DFT results

In2MnCdF6 (Fm-3m), at the lattice parameters of In2MnZnF6 | MACE-MPA-0 (machine-learned potential) | lowest optical phonon frequency at Γ (imaginary shown as negative) -70.93 cm⁻¹
Cu5AuGa2 (I4/mmm) | DFT (PBEsol) (remark: doubtful: the cell and its end members may not have kept one structure) | ΔH_mix relative to Cu3Ga (Pm-3m) and Au3Ga (Pm-3m) 10.67 meV/atom
CuAgAl2Se4 (I-4) | DFT (PBEsol) | electron band mass 0.11 mₑ
Cs2AuF (R-3m) | DFT (r2SCAN) | electron band mass 0.45 mₑ
RbCsMgBr3Cl (Imm2) | DFT (PBEsol) | mean electronic dielectric constant ε∞ 2.975 | long-wavelength index of refraction (isotropic average) 1.725
SrMg2PAs (P3m1) | DFT (PBEsol) (remark: without LO-TO splitting) | top zone-centre optical mode 294 cm⁻¹
YGaSi2O7 (C2) | TASK | electron band mass 0.54 mₑ
Lu2SiS (R-3m) | BEEF-vdW (remark: without LO-TO splitting) | top zone-centre optical mode 335 cm⁻¹
BaRh2Cu (R-3m) | DFT (PBEsol) (remark: doubtful: two programs disagree under PBEsol) | ρ × λ parallel to the c axis 559.3 10⁻¹⁶ Ω m²
HP3-SiS2, ε_[001] = -4.5%, uniaxial | DFT (PBEsol) | V/N 21.5 Å3/atom [measured: unstrained SiS2 (I-42d): volume 21.34 Å³/atom (diffraction)]
HgAsAlSeTe3 (P1) | PET-OMAD-S (machine-learned potential) | formation energy per atom -0.15 eV/atom
ScGe2SbSeS4 (Cm) | optB86b-vdW | calculated electronic band gap 0.88 eV
Ga2AlAs3 (I-4m2), ε_biax = +2% in the (001) plane, all other strains zero | N12 | energy difference ΔE with respect to the unstrained lattice 8.055 meV/atom | mean in-plane stress (negative in compression) 2.974 GPa
In3Al3NP5 (P3m1) | DFT (PBEsol) | GH 38.35 GPa | polycrystalline Young's modulus (Hill) 99.58 GPa | elastic tensor component C11 139.1 GPa | elastic tensor component C12 55.80 GPa | elastic tensor component C13 48.13 GPa | elastic tensor component C33 158.9 GPa
ordered Ba0.25Sr0.5Ca0.25Se0.5S0.5 (P2/m) | DFT (PBEsol) | V/N 28.6 Å3/atom
SrMnGe (P4/nmm) | PBEsol+SOC | calculated electronic band gap 0.00 eV
Ba2CdSe2F2 (P-4m2) | DFT (r2SCAN) | electron band mass 0.33 mₑ
ordered Hg0.75Zn0.25Se (Amm2), under 2 GPa pressure | MS2 | V/N 26.5 Å3/atom
stannite Cu2ZnGeS4 (I-42m), +2.4% [001] uniaxial strain, lateral dimensions fixed | MACE-MPA-0+D3(BJ) (machine-learned potential) | energy difference ΔE with respect to the unstrained lattice 3.300 meV/atom | tension-positive uniaxial stress 2.371 GPa
Y5Ta2O12 (C2/m) | DFT (r2SCAN) | formation energy per atom -3.64 eV/atom
Mn2B2Si (Cmmm), -0.8% (001) biaxial strain | DFT (PBEsol) | lowest optical phonon frequency at Γ (imaginary shown as negative) 188.1 cm⁻¹
BaSr5S2Se4 (Cm) | DFT (PBEsol) | hole eff. mass (directional harmonic avg.) 0.478 mₑ | GH 29.20 GPa | polycrystalline Young's modulus (Hill) 72.45 GPa | highest zone-center phonon frequency of the computed cell 230.8 cm⁻¹ | ΔH_mix relative to Ba3SSe2 (P-3m1) and Sr3SSe2 (P-3m1) 7.609 meV/atom | isotropic Poisson ratio (VRH) 0.241
SrYCd4 (I-4m2) | hybrid DFT (HSE06) | calculated electronic band gap 0.00 eV
La6InAgZn4 (I4/mmm) | hybrid DFT (HSE06) | calculated electronic band gap 0.00 eV